DFT results

InGa3YN5 (Imm2) | r2SCAN | cell volume per atom 11.2 A^3/atom
Ba2AuSbS4 (Pmmm), at 1 GPa | PBEsol | cell volume per atom 27.0 A^3/atom
SnPbCs2Br6 (Fm-3m), uniaxial strain ∥ [001]: +0.8% | LDA | calculated energy gap 0.57 eV
NbScO4 (Pmn21) | PBE | cell volume per atom 11.8 A^3/atom
ZrTi3Si4 (P21/m) | PET-MAD-S 1.6 (machine-learned potential) | VRH shear modulus G 92.69 GPa | Young's modulus (Voigt–Reuss–Hill average) 226.2 GPa | Poisson's ratio (Hill) 0.220 | aggregate compressional wave velocity V_P 7.473 km/s | transverse elastic wave velocity in the polycrystal 4.477 km/s | elastic Debye temperature θ_D 590.4 K
trigonal Se (P3221), uniaxial strain ∥ [11-20]: -1.5% | PBE+D3(BJ) | cell length a 4.057 Å | length of lattice vector c 5.151 Å | ρ_calc 5.411 g/cm³ | average nearest-neighbor distance 2.446 Å | minimum distance from Se to its nearest neighbors 2.445 Å | maximum first-shell Se–neighbour separation r_max 2.449 Å [experiment: unstrained Se (gray (metallic), hexagonal, P3121): density 4.81 g/cm³ (293 K); unstrained Se (hexagonal, P3121): a = 4.36 Å (298 K)]
PtRhW6 (P4/mmm), under biaxial strain of -1% in the (001) plane | r2SCAN | strain component in the direction normal to (001) 1.431 %
GaInAl2O6 (R3) | MACE-MPA-0+D3(BJ) (machine-learned potential) | bulk modulus B 207 GPa
HfTaCN (P3m1), same cell size and shape as TaNbCN | PBEsol | lowest zone-center optical phonon frequency (negative if imaginary) 103.6 1/cm
Ru3LaSi2 (P6/mmm), under biaxial strain of +2.4% in the (0001) plane | PBEsol | strain component in the direction normal to (0001) -3.853 %
PrMnO2S (P4/mmm) | PET-OMat-S (machine-learned potential) | lowest zone-center optical phonon frequency (negative if imaginary) -200.0 1/cm
CuBF4 (Cmcm), same cell size and shape as NaBF4 | PBE | average nearest-neighbor distance 1.572 Å
Sn3Ni2Fe (Cmmm) | MACE-MPA-0 (machine-learned potential) | bulk modulus B 110 GPa
Ge3SiC2 (P3m1) | PBEsol | lowest zone-center optical phonon frequency (negative if imaginary) -278.6 1/cm
SnNiAuIn (P3m1) | MACE-MPA-0 (machine-learned potential) | cell volume per atom 20.4 A^3/atom
Sr2RuSnO6 (P4/mmm) | r2SCAN (remark: doubtful: it includes the strain energy of another functional's geometry) | ΔH_f -2.21 eV per atom
SrBaGe2O6 (P4/mmm) | PBE | elastic stiffness constant C44 136.3 GPa | Poisson's ratio (Hill) 0.202 | aggregate compressional wave velocity V_P 6.721 km/s | transverse elastic wave velocity in the polycrystal 4.105 km/s | elastic Debye temperature θ_D 590.2 K
NiPt2CoSi4 (Pm) | PBE | density of electronic states g(E) within roughly 0.2 eV on either side of the Fermi level 0.265 states/eV per atom
GeSi4C4Sn (Imm2), +3% biaxial strain in the (001) plane, other dimensions held | PBEsol (remark: doubtful) | elastic strain energy 24.14 meV/atom
YLaH6O6 (P-6) | PBE | harmonic mean of the directional hole effective masses 1.038 m0
Zr2Mo2Se3Te5 (P3m1), on the lattice of W2Mo2Se3Te5 | PBE | density of electronic states g(E) within roughly 0.4 eV on either side of the Fermi level 0.491 states/eV per atom
Mg3F2Br4 (I4/mmm), -1.2% biaxial strain in the (001) plane | PBEsol | harmonic mean of the directional hole effective masses 1.327 m0 | elastic strain energy 1.642 meV/atom | half-trace of the in-plane stress tensor (compression negative) -0.829 GPa
In2Si2O7 (C2/m), +1.5% biaxial strain in the (100) plane | PET-OMAD-S (machine-learned potential) | cell volume per atom 12.2 A^3/atom [experiment: unstrained In2Si2O7 (C2/m): volume 11.89 Å³/atom (300 K, diffraction)]
MnTe (Cmc21) | HSEsol | maximum atom-resolved spin moment 4.390 μB [experiment: MnTe (NiAs type, P63/mmc): ordered moment 5 μB (for Mn)]
NiPtSi2 (Pmc21), under biaxial strain of -2.4% in the (100) plane | PET-OMat-S (machine-learned potential) | cell volume per atom 13.5 A^3/atom
TaAlO4 (Cmc21), same cell size and shape as ScTaO4 | PBE (remark: doubtful: the result may have an error that comes from the set-up or the analysis) | average nearest-neighbor distance at the 7-coordinate Al site 2.289 Å
zinc-blende HfC (F-43m) | HSE06@PBE (remark: doubtful: the step to a band edge, which was taken from another method's bands, may not hold here) | calculated energy gap 0.92 eV
CrMn5GaGe (Amm2), +1.8% shear strain between [001] and [010] | PBEsol (remark: doubtful) | density of electronic states g(E) within roughly 0.2 eV on either side of the Fermi level 1.001 states/eV per atom | electron spin polarization in an energy window around E_F 26.75 % | maximum atom-resolved spin moment 1.578 μB | elastic strain energy 0.813 meV/atom | τ 1.270 GPa
Ga2CdS4 (Fd-3m), uniaxial strain ∥ [001]: -2.4% | r2SCAN | ρ_calc 4.475 g/cm³ | average nearest-neighbor distance 2.447 Å | minimum distance from S to its nearest neighbors 2.438 Å | maximum first-shell S–neighbour separation r_max 2.498 Å | mean strain normal to the load axis 1.078 % [experiment: unstrained Ga2CdS4 (defect chalcopyrite, I-4): density 4.03 g/cm³]
Co3Cd3Al7 (P63/mmc) | PBE | net spin moment 0.06 μ_B/atom
TiVS4 (P-3m1), -0.8% biaxial strain in the (0001) plane | PBE+D3(BJ) | strain component in the direction normal to (0001) 0.578 %
TiZrPb2O6 (P4/mmm) | PBE | calculated minimum direct band gap 2.261 eV